{"compound": "Ca1 F6 Rb2 Zn1", "space_group": "P4/mmm", "method": "PBE", "volume [Å³/atom]": 16.6}
{"compound": "InAl3N4", "space_group": "Cm", "system": "-1.5% uniaxial strain along [010]", "method": "HSE06@PBE", "calculated band gap [eV]": 3.42}
{"compound": "MgCdH3F", "space_group": "Amm2", "method": "PBEsol", "formation energy [eV/atom]": -0.71}
{"compound": "CuI", "space_group": "P4/nmm", "system": "-2% uniaxial strain along [110]", "observed": "unstrained CuI (zinc blende (gamma), F-43m): highest zone-centre phonon = 133.3 cm⁻¹ (single crystal, 10 K, first-order Raman scattering)", "method": "LDA", "remark": "without LO-TO splitting", "highest zone-center phonon frequency [cm-1]": 183}
{"compound": "Sc2BiAlO6", "space_group": "R3", "method": "MACE-MPA-0+D3(BJ) (machine-learned potential)", "shear modulus (Hill average) [GPa]": 75.45, "Young's modulus (Hill average) [GPa]": 194.2, "elastic constant C11 [GPa]": 290.9, "elastic constant C12 [GPa]": 141.9, "elastic constant C13 [GPa]": 88.49, "elastic constant C33 [GPa]": 195.8}
{"compound": "gallium-II", "space_group": "I-43d", "system": "[111] axis strained uniaxially by +1.6%", "observed": "unstrained Ga (Cmcm): volume = 18.68 Å³/atom (257 K, diffraction)", "method": "PET-OMat-S (machine-learned potential)", "volume [Å³/atom]": 19.0}
{"compound": "ordered Cd0.5Zn0.5HF", "space_group": "Cmmm", "system": "at a pressure of 15 GPa", "method": "GLLB-SC", "calculated band gap [eV]": 1.45}
{"compound": "ordered Ga0.5Al0.5Sb", "space_group": "Cm", "method": "PET-MAD-S 1.6 (machine-learned potential)", "remark": "without LO-TO splitting", "highest zone-center phonon frequency [cm-1]": 327}
{"compound": "Hf1 O7 Ti1 Y2", "space_group": "C2/m", "system": "C2/m site ordering, fraction of unlike pairs = 0%", "method": "MACE-MPA-0 (machine-learned potential)", "volume [Å³/atom]": 15.9}
{"compound": "W4Mo3N7", "space_group": "P-6m2", "system": "+1.2% biaxial strain in the (11-20) plane", "method": "CHGNet 0.3.0 (machine-learned potential)", "energy relative to the unstrained cell [meV/atom]": 3.714, "mean in-plane stress, positive in tension [GPa]": 4.717}
{"compound": "Mo1 Se1 Te3 V1", "space_group": "P3m1", "method": "rev-vdW-DF2", "largest spin moment on one atom [μB]": 0.833}
{"compound": "Ca2 In2 O5", "space_group": "I4/mmm", "method": "LDA", "energy relative to the Ima2 structure [meV/atom]": 481.8}
{"compound": "titanium arsenide", "space_group": "P63/mmc", "method": "LDA", "density of states within about 0.2 eV of the Fermi level [states/eV per atom]": 0.409}
{"compound": "W2MoO9", "space_group": "Cmmm", "system": "+0.8% uniaxial strain along [001]", "method": "PBE", "remark": "doubtful: the gap is so narrow that the bands may be inverted", "hole mass (harmonic mean over directions) [m_e]": 1.947}
{"compound": "ZnTlAlO4", "space_group": "R3m", "method": "PBE", "shear modulus (Hill average) [GPa]": 50.17, "Young's modulus (Hill average) [GPa]": 135.3, "elastic constant C11 [GPa]": 207.5, "elastic constant C12 [GPa]": 111.9, "elastic constant C13 [GPa]": 114.2}
{"compound": "ordered KTa0.5Nb0.5O3", "space_group": "Fm-3m", "system": "biaxially strained by -0.8% in the (001) plane", "method": "PBE", "volume [Å³/atom]": 12.9}
{"compound": "HfTiCr2N4", "space_group": "P2/m", "method": "SCAN", "remark": "doubtful", "net magnetic moment [μB/atom]": 0.50}
{"compound": "Al2PAs", "space_group": "R3m", "method": "PBEsol", "mean electron effective mass [m_e]": 0.31}
{"compound": "ZrTa", "space_group": "P4/mmm", "method": "PBE", "formation energy [eV/atom]": 0.21}
{"compound": "C2 Mo1 Si1", "space_group": "P-4m2", "method": "PET-MAD-S 1.6 (machine-learned potential)", "lowest optical phonon at the zone centre (negative if imaginary) [cm⁻¹]": 215.6}
{"compound": "HfTiSi2", "space_group": "Cmmm", "method": "PBE", "volume [Å³/atom]": 16.2}
{"compound": "ordered YRuGe0.5Si0.5", "space_group": "Pmn21", "method": "PBE", "longest distance from Ge to its first shell of neighbours [Å]": 2.598}
{"compound": "Ge1 Hf1 O8 Si1 Sn1", "space_group": "Imm2", "method": "SevenNet-0 (machine-learned potential)", "shear modulus (Hill average) [GPa]": 111.9, "Young's modulus (Hill average) [GPa]": 286.7, "Poisson's ratio (Hill average)": 0.281, "longitudinal speed of sound in a polycrystal [km/s]": 7.346, "transverse speed of sound in a polycrystal [km/s]": 4.054, "elastic Debye temperature [K]": 610.6}
{"compound": "Mg3Zn2Se5", "space_group": "I4/mmm", "method": "MACE-MPA-0+D3(BJ) (machine-learned potential)", "elastic constant C44 [GPa]": 41.12, "Poisson's ratio (Hill average)": 0.247, "longitudinal speed of sound in a polycrystal [km/s]": 5.104, "transverse speed of sound in a polycrystal [km/s]": 2.959, "elastic Debye temperature [K]": 364.2}
{"compound": "ordered Cd0.5Hg0.5S", "space_group": "P3m1", "method": "PET-MAD-S 1.6 (machine-learned potential)", "remark": "without LO-TO splitting", "highest zone-center phonon frequency [cm-1]": 289}
{"compound": "ordered Mg0.5Zn0.5SnO3", "space_group": "R3", "method": "PBEsol", "elastic constant C33 [GPa]": 218.9, "elastic constant C44 [GPa]": 49.38, "hole mass (harmonic mean over directions) [m_e]": 2.067}
{"compound": "Pb1 S4 Si1", "space_group": "P-4m2", "method": "PBE+D3(BJ)", "mean electron effective mass [m_e]": 0.19}
{"compound": "ordered GaP0.5As0.5", "space_group": "P3m1", "system": "keeping the In2PAs lattice", "method": "GFN1-xTB (tight binding)", "elastic constant C44 [GPa]": 23.50, "Poisson's ratio (Hill average)": 0.142, "longitudinal speed of sound in a polycrystal [km/s]": 4.093, "transverse speed of sound in a polycrystal [km/s]": 2.644, "elastic Debye temperature [K]": 287.1}
{"compound": "potassium hexachloroniobate(V)", "space_group": "F-43m", "method": "PET-MAD-S 1.6 (machine-learned potential)", "remark": "doubtful: it includes the strain energy of another functional's geometry", "energy relative to the P21 structure [meV/atom]": 6.69}
{"compound": "indium monotelluride", "space_group": "P63/mmc", "observed": "InTe (P63/mmc): band gap = 2.1 eV (film, 1 layer, scanning tunnelling spectroscopy)", "method": "PBE+D3(BJ)", "calculated smallest direct gap [eV]": 0.323}
{"compound": "SnGe4STe4", "space_group": "R3m", "method": "rVV10", "mean electron effective mass [m_e]": 0.25}
{"compound": "ordered Hf0.2Ti0.8Se2", "space_group": "P-3m1", "system": "biaxially strained by -2.4% in the (0001) plane", "method": "PBE+D3(BJ)", "density of states within about 0.4 eV of the Fermi level [states/eV per atom]": 0.313, "energy relative to the unstrained cell [meV/atom]": 11.08, "mean in-plane stress, positive in tension [GPa]": -3.378}